Computed values

Ir4CoCu4Al7 in Cmm2 / MACE-MPA-0 (machine-learned potential) / bulk modulus K 180 GPa
t-Te / DFT (PBEsol) / bulk modulus K 37 GPa [measured: bulk modulus 23 GPa (298 K, isothermal)]
Sn3Si5 in Pm / PET-OMat-S (machine-learned potential) / bulk modulus K 58 GPa
GaAl4As5 in R3m / GFN1-xTB (tight binding) / bulk modulus K 64 GPa
tetragonal Ba2AlTaO6 in P4/mmm / DFT (PBE) / bulk modulus K 156 GPa
SnGeSi14 in P-42m / DFT (PBE) / bulk modulus K 82 GPa
cubic NbN in Fm-3m / DFT (PBE) / bulk modulus K 309 GPa [measured: bulk modulus 319 GPa (on a polycrystal)]
Sc2InN3 in P-3m1 / MACE-MPA-0 (machine-learned potential) / bulk modulus K 175 GPa
GeSi3O8 in Immm / DFT (PBE) / bulk modulus K 250 GPa
HfSnS4 in Pc / MACE-MPA-0 (machine-learned potential) / bulk modulus K 50 GPa
CuAu-I ordered InGaAs2 / DFT (PBEsol) / bulk modulus K 61 GPa
KTlI2 in P4/mmm / MACE-MPA-0 (machine-learned potential) / bulk modulus K 14 GPa
trigonal NiZnSn2 in P-3m1 / DFT (LDA) / bulk modulus K 96 GPa
CsCl-type RuSi / DFT (PBEsol) / bulk modulus K 278 GPa
tetragonal Ba2HfZrO6 in P4/mmm / PET-MAD-S 1.6 (machine-learned potential) / bulk modulus K 157 GPa
orthorhombic Se in Pmma / DFT (PBE) / bulk modulus K 21 GPa [measured: Se (phase not stated): bulk modulus 9.1 GPa (measurement temperature between 1 and 300 K)]